Computed values

| compound | space group | case | measured | functional | remark | result |
|---|---|---|---|---|---|---|
| As3NSi3 | P6_3/m | (0001) face, 9.6 Å thin film | - | PBEsol+D3(BJ) | - | computed lowest direct band-gap energy E_dir 1.319 eV |
| BiSbTeSe2 | - | sheet | - | r²SCAN | doubtful | ionisation energy 5.5 eV |
| Pb6SeTe5 | P2/m | Sb substituting for Te (site 1 of 3), 1 in 10 | - | GGA-PBEsol | - | a-axis lattice constant 7.750 Å; unit-cell edge length b 4.486 Å; unit-cell parameter c 11.09 Å; ⟨d_NN⟩ (dopant site, 6-fold coordination) 3.142 Å; change in average atomic volume -1.010 % |
| auricupride (AuCu3) | - | (111) face, 10.9 Å thin film | - | GGA-PBE | - | vacuum work function 4.9 eV |
| Li2NaPb | Fm-3m | - | - | GGA-PBEsol | - | atomic volume 21 A^3/atom |
| B3Ru2 | P6_3/mmc | (10-10) face, 5.0 Å thin film | - | GGA-PBEsol | doubtful | DOS near E_F (about ±0.2 eV) 0.436 states/eV per atom |
| 4H-Au | P63/mmc | (0001) surface, 4.8 Å film | Au (fcc, Fm-3m): mean surface energy 1.4 J/m² | MACE-MPA-0 (machine-learned potential) | - | surface energy per unit area 0.7 J/m^2 |
| rhombohedral bismuth triselenide | - | two-dimensional crystal, 2-layer-thick film | - | r²SCAN+D3(BJ) | - | mean NN distance 2.895 Å; thickness d from the bottommost to the topmost atom 16.80 Å; average layer spacing d_avg 9.811 Å |
| ordered Hf0.5Ti0.5N | P-3m1 | (10-10) face, 7.9 Å thin film | - | r²SCAN | doubtful: it includes the strain energy of another functional's geometry | surface energy per unit area 1.9 J/m^2 |
| 2H-SnS2 | P-3m1 | sheet, 1 layer | bulk SnS2 (P-3m1): smallest direct gap 2.88 eV (optical measurement) | LDA | - | computed lowest direct band-gap energy E_dir 1.663 eV |
| InNa3O2 | Pmmm | point defect Cd_In, 1/4 substitution | - | PET-MAD-S 1.6 (machine-learned potential) | - | substitution energy E_sub 0.0 eV |
| ordered Cs0.5K0.5AgO | Immm | - | - | LDA | - | formation enthalpy -0.9 eV/atom |
| diamond cubic Si | Fd-3m | (111) surface, 15.8 Å film, hydrogen-capped | - | GGA-PBE | - | surface energy γ relative to the bulk crystal and gas-phase H2 0.095 J/m^2 |
| nickel monosilicide | Pmmn | (100) face, 5.9 Å thin film | - | GGA-PBEsol | - | mean NN distance 2.293 Å; z_max − z_min of the slab's atomic positions 4.356 Å; minimum distance between any two atoms 2.252 Å |
| Al2NP | P3m1 | (11-20) face, 5.2 Å thin film | - | HSEsol | - | computed lowest direct band-gap energy E_dir 2.422 eV |
| nickel monoxide | P4_2/mmc | (101) face, 7.3 Å thin film | - | RPBE | - | surface energy per unit area 0.9 J/m^2 |
| BiCuOSe | P4/nmm | (100) face, 9.7 Å thin film | - | WC | doubtful: it includes the strain energy of another functional's geometry | surface energy per unit area 0.6 J/m^2 |
| AlGaNP | R3m | (11-20) face, 6.9 Å thin film | - | LDA | doubtful: it includes the strain energy of another functional's geometry | surface energy per unit area 0.7 J/m^2 |
| PbSiCTe | - | sheet | - | GGA-PBEsol | doubtful | conduction band minimum below the vacuum level 3.8 eV |
| Si2Zr3 | P4/mbm | (100) face, 3.6 Å thin film | - | r²SCAN | doubtful: it includes the strain energy of another functional's geometry | surface energy per unit area 2.4 J/m^2 |
| TaNb3V2C6 | C2/m | (100) surface, 9.2 Å film | - | vdW-DF-C09 | - | DOS near E_F (about ±0.2 eV) 0.455 states/eV per atom |
| indium monotelluride | P6_3/mmc | two-dimensional crystal, 1 ML | - | PBE+D3(BJ) | - | mean NN distance 2.825 Å; thickness d from the bottommost to the topmost atom 5.606 Å; a-axis lattice constant 4.312 Å |
| CdPbTe2 | R3m | - | - | r²SCAN+D3(BJ) | - | reciprocal of the direction-averaged inverse hole effective mass 0.430 m_0 |
| Mo3N4Ta | C2/m | (010) face, 7.2 Å thin film | - | GGA-PBEsol | - | DOS near E_F (about ±0.2 eV) 0.557 states/eV per atom |
| IrRu | P-6m2 | (11-20) face, 5.4 Å thin film | - | GGA-PBEsol | - | vacuum work function 4.8 eV |
| ordered Hg0.5Zn0.5S0.75Se0.25 | P3m1 | neutral point defect V_Hg (next to 1 S and 3 Se), relative to the pure elements, supercell of 32 atoms | - | GGA-PBE | doubtful: it includes the strain energy of another functional's geometry | ΔE_f 0.5 eV |
| CCr2O | P-6m2 | (11-20) face, 8.2 Å thin film | - | PET-MAD-S 1.6 (machine-learned potential) | - | surface energy per unit area 2.3 J/m^2 |
| YFe2B2 | I4/mmm | (100) surface, 5.4 Å film | - | vdW-DF-cx | doubtful: it includes the strain energy of another functional's geometry | surface energy per unit area 3.1 J/m^2 |
| MnSi4Ta | C2/m | (100) face, 3.9 Å thin film | - | PET-OMat-S (machine-learned potential) | - | surface energy per unit area 1.7 J/m^2 |
| MnO | R-3m | - | ordered moment 4.7 μB (NaCl type, rhombohedrally distorted, for Mn) | GGA-PBEsol | - | maximum local spin moment 3.977 μB |
| ordered Ga0.5Al0.5P0.5Sb0.5 | R3m | - | - | GGA-PBEsol | - | atomic volume 25 A^3/atom |
| Li2O6TiW | R3 | point defect Ta_W, 1/4 substitution | - | GGA-PBE | doubtful | total spin moment m_s of the cell 0.004 μB; maximum local spin moment 0.000 μB |